Calculated properties

Sr4Te3 (R-3m), at 1.5 GPa; DFT (r2SCAN); lattice parameter a 4.593 Å; c-axis lattice parameter 45.34 Å; density 4.410 g/cc; ⟨d_NN⟩ 3.286 Å; minimum first-shell distance around Te 3.281 Å; d_max from Te to its first coordination shell 3.298 Å
SiO2 (C2221), at 4 GPa; PET-OMAD-S (machine-learned potential) (remark: without LO-TO splitting); highest-frequency Γ mode without LO–TO splitting 1248 1/cm [measured: SiO2 (rutile (stishovite), P42/mnm) at ambient pressure: highest zone-centre phonon = 967 cm⁻¹ (Raman scattering)]
AuRb3Br2 (I4/mmm); DFT (r2SCAN); hole effective mass (harmonic mean over directions) 1.332 m_0
wurtzite CdSe (P63mc); DD-r2SCANH; calculated bandgap energy 1.7 eV [measured: band gap = 1.74 eV (hexagonal)]